Simulation summary

* Ca3Cd2Cu2As4 in No. 164, in the unit cell of Ca3Mg2Cu2As4: SCAN calculated direct band gap 0.521 eV
* CsRbHCl in R3m, +0.8% biaxial strain in the (0001) plane: hybrid DFT (HSE06) calculated direct band gap 4.504 eV, E_strain 0.271 meV atom⁻¹, avg. in-plane stress (+ = tension) 0.152 GPa
* Al5P4Sb in R3m, +0.5% biaxial strain in the (0001) plane: DFT (r2SCAN) calculated direct band gap 1.095 eV
* CsCl3 in No. 166: DFT (LDA) calculated direct band gap 2.763 eV
* Cu2MgSiS4 in Pc: hybrid DFT (HSE06) calculated direct band gap 3.189 eV; vs experiment: Cu2MgSiS4 (Pmn21): optical gap = 3.2 eV (at an unstated temperature, by diffuse reflectance)
* BaSr2MgSi2O8 in No. 164, in the unit cell of BaCa2MgSi2O8: mBJ calculated direct band gap 7.343 eV
* aluminium thiophosphate (AlPS4) in No. 82: RS-DDH calculated direct band gap 4.081 eV
* AlSiO3 in No. 162: DFT (PBEsol) calculated direct band gap 5.331 eV